Computed values

## cubic MgHfCuZn (space group F-43m), neutral hafnium-on-copper antisite defect, 32 atoms per supercell, pure elements as reference
HSE06 hybrid DFT results
remark: doubtful: it includes the strain energy of another functional's geometry
formation enthalpy: 2.3 eV

## monoclinic In2Al5P4Sb3 (space group Cm), neutral vacant phosphorus site (site 2 of 4), supercell of 70 atoms
r2SCAN meta-GGA results
mean radial displacement of the defect's first coordination shell (positive outward): -0.309 Å
maximum atomic displacement in the host lattice: 0.667 Å

## monoclinic Ag3PdZn2Si4 (space group C2)
r2SCAN meta-GGA results
formation energy per atom: 0.1 eV per atom

## HfZr4Ag (space group P4/mmm), (110) surface, 6.6 Å film
HISS results
calculated energy band gap: 0.0 eV

## tetragonal ZnNi2Se4 (space group I41/amd), neutral zinc self-interstitial, 28 atoms per supercell, pure elements as reference
DFT-LDA results
remark: doubtful: it includes the strain energy of another functional's geometry
formation enthalpy: -0.4 eV

## tetragonal YRhNiB2C(100) surface (space group I-4m2), 5.4 Å thick film
HSE06 hybrid DFT results
mean density of states in a window of roughly ±0.2 eV centred on EF: 0.272 states/eV per atom

## cubic Mo3Co (space group Pm-3n)
r2SCAN meta-GGA results
formation energy per atom: 0.1 eV per atom

## orthorhombic MoP2 (space group Cmc21)
N12-SX results
mean density of states in a window of roughly ±0.4 eV centred on EF: 0.126 states/eV per atom

## 4H-Ge, cadmium at a substitutional site (site 2 of 2), 1 of 72 replaced
r2SCAN+rVV10 results
remark: doubtful
ΔE_sub: 1.3 eV

## orthorhombic ordered Al0.5In1.5Cu (space group Fmm2)
DFT-LDA results
mean density of states in a window of roughly ±0.4 eV centred on EF: 0.365 states/eV per atom

## tetragonal Rb2PdI2Br4 (space group I4/mmm), substitutional tellurium on the bromine site, 1 of 16 replaced
HSE06 hybrid DFT results
remark: doubtful: it includes the strain energy of another functional's geometry
ΔE_sub: 1.7 eV

## tetragonal ordered Zr0.8Ti0.2C(110) surface (space group I4/mmm), 4.6 Å thick film
HISS results
mean density of states in a window of roughly ±0.2 eV centred on EF: 0.040 states/eV per atom

## rhombohedral CsNbCl6 (space group R-3m)
r2SCAN+rVV10 results
calculated widest band gap in the vicinity of the Fermi level: 2.253 eV
calculated energy gap between occupied and unoccupied states: 2.253 eV

## tetragonal AgAlO2(110) surface (space group I-42d), 7.0 Å thick film
TASK results
conduction band minimum below the vacuum level: 3.1 eV

## Rh3BSn (space group I4/mcm), (100) surface, 8.6 Å film
DFT (PBEsol) results
surface formation energy: 1.9 J m-2

## tetragonal AgSO4(100) surface (space group I-4), 11.7 Å thick film
r2SCAN meta-GGA results
mean density of states in a window of roughly ±0.2 eV centred on EF: 0.621 states/eV per atom

## orthorhombic ZrSbSe (space group Immm)
DFT (PBEsol) results
volume per atom: 23 Å3/atom

## rhombohedral Ti2WTa2C5 (space group R3m), neutral carbon self-interstitial, supercell of 40 atoms
OFR2 results
mean density of states in a window of roughly ±0.4 eV centred on EF: 0.258 states/eV per atom

## tetragonal AgIn2SbSe2 (space group I-4m2)
r2SCAN meta-GGA results
volumetric mass density: 5.608 g/cm³
avg. NN distance rNN: 2.684 Å
mean interatomic distance between silver and its 4 nearest neighbouring atoms: 2.659 Å

## NiNb2S4Se2, substitutional antimony on the sulfur site (next to 3 Nb) in a sheet, 1 of 12 replaced
r2SCAN+SOC results
remark: doubtful: it includes the strain energy of another functional's geometry
ΔE_sub: 2.0 eV

## OsO2Cl2, neutral osmium-on-chlorine antisite defect in a sheet, supercell of 20 atoms
DFT (PBEsol) results
remark: doubtful
work function φ: 6.3 eV

## triclinic Na8Mo2N4SO3 (space group P1)
PBEsol+DMFT results
long-time d-shell moment in the paramagnet (maximum over sites): 0.083 Bohr magnetons
largest instantaneous d-shell moment m_inst: 1.669 Bohr magnetons

## rhombohedral Ta4GeS7 (space group R3m), intermediate pair
r2SCAN+rVV10 results
mean density of states in a window of roughly ±0.4 eV centred on EF: 0.527 states/eV per atom
binding energy Eb of the defect pair (negative for attraction): -0.006 eV

## tetragonal ordered CuGa0.5Al0.5Te2 (space group I-4), substitutional mercury on the gallium site, 1 of 4 replaced
HSE06 hybrid DFT results
calculated widest band gap in the vicinity of the Fermi level: 1.308 eV
calculated energy gap between occupied and unoccupied states: 0.000 eV
measured: CuGa0.5Al0.5Te2 (alloy, I-42d): band gap 1.65 eV (film, optical absorption)